First-principles data

According to PBEsol, FrAlO2 (#227) has a θD from elastic constants of 343.6 K.
At the PBEsol level, V2Mn (#139) shows a θD from elastic constants of 562.1 K.
According to PBEsol, LuZnAsO (#166) has a θD from elastic constants of 333.7 K.
At the PBEsol level, Zn2Ga2O5 (#160) shows a θD from elastic constants of 444.2 K.
At the PBEsol level, Sc2InAlN4 (#156) shows a θD from elastic constants of 485.8 K.
According to PBEsol, BaSrCu4O6 (#12) has a θD from elastic constants of 387.5 K.
According to HISS, WRuNi2 (#119) has a θD from elastic constants of 442.9 K.
According to PBEsol, D022 TiAl3 has a θD from elastic constants of 680.0 K. Experiment gives it a Debye temperature of 681 K (single crystal, 295 K, from elastic constants, ultrasonic velocities).
At the PBEsol level, BaTiP2S8 (#147) shows a θD from elastic constants of 334.0 K.
At the PBEsol level, CsNaY2Se4 (#187) shows a θD from elastic constants of 229.1 K.
At the PBEsol level, Cd2InAl3O8 (#166) shows a θD from elastic constants of 504.1 K.
At the PBEsol level, MgCdZn2Te4 (#111) shows a θD from elastic constants of 192.2 K.
At the PBEsol level, NiGe2 (#58) shows a θD from elastic constants of 379.1 K.
According to PBEsol, HfSnS4 (#82) has a θD from elastic constants of 134.8 K.
According to LDA, NaGeP (#160) has a θD from elastic constants of 354.1 K.
At the r²SCAN+rVV10 level, HgGaCl (#156) shows a θD from elastic constants of 88.38 K.
According to r2SCAN, Ga2Al2N3As (#35) has a θD from elastic constants of 582.6 K.
At the PBEsol level, BaMgAsH (#129) shows a θD from elastic constants of 283.6 K.
According to PBEsol, VNi (#123) has a θD from elastic constants of 512.0 K.
According to PBEsol, Ba2Ag (#166) has a θD from elastic constants of 95.84 K.
According to PBEsol, Y2Ga (#139) has a θD from elastic constants of 283.7 K.
At the SG4 level, Ir2GaAl (#123) shows a θD from elastic constants of 309.0 K.
According to PBEsol, CsKAuP (#40) has a θD from elastic constants of 117.9 K.
According to MACE-MPA-0+D3(BJ) (machine-learned potential), BaCa2SeO6 (#148) has a θD from elastic constants of 415.8 K.
According to r2SCAN, Fe4RuIrAl6 (#139) (remark: doubtful) has a θD from elastic constants of 345.5 K.
According to vdW-DF3-opt2, Ga4PAsSb2 (#25) has a θD from elastic constants of 284.3 K.
According to PBEsol, MgCd2ZnS4 (R3m) has a θD from elastic constants of 262.1 K.
According to PBEsol, Ca2MgRu2 (#71) has a θD from elastic constants of 310.0 K.
According to PBEsol, CSi5 (P2/m) has a θD from elastic constants of 647.8 K.
According to PBEsol, CsTe (#55) has a θD from elastic constants of 124.9 K.
According to HSE06, Ba2AgO3 (Immm) has a θD from elastic constants of 308.3 K.
According to rev-vdW-DF2, Ba2SrIn (#123) has a θD from elastic constants of 134.4 K.